Computed values

rock-salt sodium chloride (space group Fm-3m, #225) | HSE | calculated bandgap: 6.65 eV [lab value: band gap 9.0 eV (approximate value)]
indium gallium zinc oxide (space group P2_1/m, #11) | HSE | calculated bandgap: 2.83 eV [lab value: ZnInGaO4 (R-3m): band gap 3.27 eV (powder, optical gap)]
SrCaU2O8 (space group R-3m, #166) | r²SCAN | calculated bandgap: 2.41 eV
ScSe2S (space group Cmcm, #63) | HSE | calculated bandgap: 0.00 eV
Sr3Ga2N4 (space group C2/c, #15) | HSE | calculated bandgap: 2.77 eV
Ca3Co2O6 (space group R-3c, #167) | r²SCAN | calculated bandgap: 0.24 eV [lab value: Ca3Co2O6 (R-3c): band gap 1.55 eV (film, 100 nm, optical absorption)]
Y2AuSn (space group Amm2, #38) | r²SCAN | calculated bandgap: 0.00 eV
CaAl2Si2-type BaMg2As2, start: r²SCAN | GW (G0W0@r2SCAN) | calculated bandgap: 2.07 eV